First-principles data

formula  symmetry  case  functional  remark  atomic volume [Å3/atom]  experiment
ordered Sb2S1.5Te1.5  No. 71  at 2 GPa  DFT-LDA  -  24.7  -
Ta5NbN3  No. 8  -2% (001) biaxial strain  GGA-PBE  -  13.2  -
BaSrHf2O6  No. 123  at 6 GPa  GGA-PBE  -  14.0  -
L12 MnPt3  -  -  DFT-LDA  -  14.1  volume = 14.83 Å³/atom (diffraction)
SbB3N4  No. 187  -  rev-vdW-DF2  -  11.3  -
CLYC (Cs2LiYCl6)  -  -  DFT-LDA  -  26.0  volume = 28.82 Å³/atom (diffraction)
RuCoAl2  P4/mmm  -  DFT-LDA  -  12.0  -
CaMnZn  No. 129  -  DFT-LDA  -  19.5  -
Zn5S3SeTe  C222  -  vdW-DF-cx  -  22.3  -
ZrPtS2Se2  No. 12  +1% (100) biaxial strain  DFT-LDA  -  20.3  -
ScGe2TaO6  No. 225  at 3 GPa  GGA-PBEsol  -  12.5  -
W2MoS3Se3  No. 8  +0.8% (001) biaxial strain  PET-OMat-S+D3(BJ) (machine-learned potential)  -  19.0  -
Bi2Te3  R-3m  -  GFN1-xTB (tight binding)  -  30.2  volume = 33.87 Å³/atom (diffraction)
PtPdSi  No. 131  -  GGA-PBE  -  15.7  -
SbBa3  No. 225  -  r2SCAN meta-GGA  doubtful  41.0  -
rock-salt NaBr  Fm-3m  -  DFT-LDA  -  24.2  volume = 26.65 Å³/atom (305 K, diffraction)
ordered Ga0.5Al0.5P  No. 115  -  DFT-LDA  -  20.1  -
ordered Sn0.2Si0.8C  No. 160  +1.2% (11-20) biaxial strain  GFN1-xTB (tight binding)  -  11.9  -
TiMoN2  P63/mmc  -  DFT-LDA  -  9.5  -
cubic perovskite CsGeI3  -  -  SevenNet-0+D3(BJ) (machine-learned potential)  -  40.7  CsGeI3 (R3m): volume = 42.79 Å³/atom (293 K, diffraction)
PbSnSe3  No. 160  -  DFT-LDA  -  25.3  -
In2Al2PBi3  No. 25  -  MACE-MPA-0+D3(BJ) (machine-learned potential)  -  31.1  -
LaRu2P2  No. 139  -  GGA-PBEsol  -  17.1  -
K3Cd2Cl7  No. 139  -0.75% (100) biaxial strain  MACE-MPA-0 (machine-learned potential)  -  30.2  -
W2Mo2Te5SSe2  Cm  -  r²SCAN+rVV10  -  23.5  -
In3Ga2Sb4As  R3m  -  DFT-LDA  -  30.5  -
Ni3Au3Sn2  No. 160  at 20 GPa  GGA-PBEsol  -  14.1  -
bronze-phase TiO2  -  -  rigid-ion Morse (force field)  doubtful: it relaxed to a cell whose proportions differ from the given one's by over 8%  12.2  TiO2 (P42/mnm): volume = 10.39 Å³/atom (300 K, diffraction)
ordered W0.5Mo1.5N  No. 12  +1% (010) biaxial strain  DFT-LDA  -  11.9  -
WMoO4  Cmmm  +0.75% uniaxial strain along [010]  GGA-PBE  -  11.2  -
InP  P63/mmc  -  GFN1-xTB (tight binding)  -  20.6  InP (F-43m): volume = 25.03 Å³/atom (diffraction)
CdSiP2  No. 160  -  GGA-PBEsol  -  21.5  -